According to r²SCAN, Y2Ge5 [Pmmn] has a bulk modulus of 80 GPa.

At the r²SCAN level, the (111) surface of La-Ni-Cu-Sn compound LaNiCuSn2 [#129] (spin-unpolarized) shows a surface energy of 1.14 J/m2.

At the r2SCAN, for the best-conducting or the mean polarisation level, the Mn-Rh-Pt compound Mn6RhPt [#123] (remark: above a zero of ε1 at 0.66 eV that is too damped to count) shows an energy of the lowest plasmon for the best-conducting or the mean polarisation of 10.84 eV.

At the AMSET without the carriers' screening of phonons (r2SCAN's bands fitted to HSE06's, with spin-orbit coupling) level, Ga4GeSb2Se [#121] shows a mobility of holes at 300 K by AMSET of 361 cm²/(V s), a peak power factor with holes at 300 K by AMSET of 19.4 μW/(cm K²), a Seebeck coefficient with 10¹⁹ holes per cm³ at 300 K by AMSET of 227 μV/K, a peak figure of merit with holes at 300 K for an assumed lattice of 0.39, a mobility of holes at 300 K by AMSET along the second-best axis of 381 cm²/(V s) and a rate at which polar phonons scatter holes in the pure crystal at 300 K of 12.1 per ps.

At the GGA-PBEsol level, ZrCo2Si2 (zirconium cobalt silicide) [#139] shows a bulk modulus of 201 GPa.

According to an optimally tuned hybrid (PBE-based), LaCO [#12] has a tuned share of exact exchange at short range of 31.1 % and a spread of the Wannier function that it's tuned on of 2.41 Å².

At the r2SCAN+rVV10 level, Sr3Ge2P4 [#14] shows a density of 3.90 g/cm³, an energy above competing phases of -55 meV/atom and a cohesive energy of 4.09 eV/atom.

At the r²SCAN level, CdIn10S16 (cadmium indium sulfide) [#115] (spin-unpolarized) shows a volume of 23.6 Å³/atom.

According to GGA-PBEsol, Heusler ErAu2In has a formation energy of -0.74 eV/atom.

According to r2SCAN+rVV10, the (10-10) surface of LiAsF6·3H2O [P63mc] has a surface energy of 0.23 J/m2.

At the HSE06, intrinsic part, bands filled at 300 K level, ZrNi3Zn9 [C2/m] shows a spin Hall conductivity in HSE06 of 76 ħ/e S/cm and a spin Hall conductivity in HSE06 with the spin along its own flow of 121 ħ/e S/cm.

According to GGA-PBEsol, the (10-1) surface of Co2GeAs [P21/c] (no spin) has a work function of 4.95 eV.

Measurements on SiO2 (P42/mnm) find an optical gap of 8.75 eV (single crystal, 290 K, optical absorption threshold). According to HSE, quartz (SiO2) [#154] has a theoretical least direct gap of 8.15 eV.

At the HSE level, ScSeS [#12] shows a theoretical least direct gap of 1.87 eV.

At the MPB, on r2SCAN with the gap of HSE06 level, Ag2InGaS4 (silver indium gallium sulfide) [#82] shows a least pitch of two waveguides at 1550 nm of 1654 nm.

At the r²SCAN level, AgHg2BSe4(211) surface [#82] shows a surface energy of 0.25 J/m2.

According to Boltzmann equation in r2SCAN, MgIn2Te4 (magnesium indium telluride) [#82] (temperature: 500, grain: 20) has a mean lattice thermal conductivity at 500 K by the Boltzmann equation in r2SCAN of 1.73 W/(m K), a lattice thermal conductivity in its worst direction at 500 K by the Boltzmann equation in r2SCAN of 1.58 W/(m K), a ratio of the best direction's lattice thermal conductivity to the worst's at 500 K by the Boltzmann equation in r2SCAN of 1.30, a mean width of the phonons, as a share of their frequency, at 500 K by the Boltzmann equation in r2SCAN of 2.14 %, a share of the lattice thermal conductivity that is tunnelling between modes at 500 K by the Boltzmann equation in r2SCAN of 3.01 % and a mean lattice thermal conductivity in grains of 20 nm at 500 K by the Boltzmann equation in r2SCAN of 0.667 W/(m K).

According to r2SCAN, harmonic, RaCa2O3 [P-3m1] has a lowest optical phonon at Γ (negative if imaginary) by r2SCAN of 71 cm⁻¹, a highest phonon at Γ without the LO shift by r2SCAN of 483 cm⁻¹, a lowest phonon among the waves that double the cell (negative if imaginary) by r2SCAN of 37 cm⁻¹, a most imaginary phonon (negative, or 0 if there is none) by r2SCAN of 0 cm⁻¹, a top of the phonon spectrum by r2SCAN of 504 cm⁻¹ and a mean phonon frequency by r2SCAN of 228 cm⁻¹.

According to DD-RSH-CAM with spin-orbit coupling, Sr3As4 (strontium arsenide) [#43] has a theoretical band gap of 1.18 eV.

At the r2SCAN+rVV10 level, the Zr-Mn-Bi compound Zr6MnBi2 [#189] shows a width of the hyperbolic range of photon energy of 0.00 eV, a chroma C* of 6, a lightness L* of 77, a redness a* of 1, a yellowness b* of 6 and a least plasma energy over polarisations of 1.05 eV.

Measurements on P4S3 (A) find a formation enthalpy of -53.5 kcal/mol (298 K). According to HSE06+D3, P4S3 [Pnma] has a formation energy of -0.12 eV/atom.

Measurements on Rh3Te2 (Cmcm) find a volume of 17.70 Å³/atom (diffraction). At the r²SCAN level, Rh3Te2 (rhodium telluride) [#63] shows a volume of 18.0 Å³/atom.

According to r²SCAN, the (001) surface of YAl3Ge3 (yttrium aluminum germanide) [#36] has a surface energy of 0.66 J/m2.

According to HSE, CuBS2 [I-42d] has a static dielectric constant of 8.0.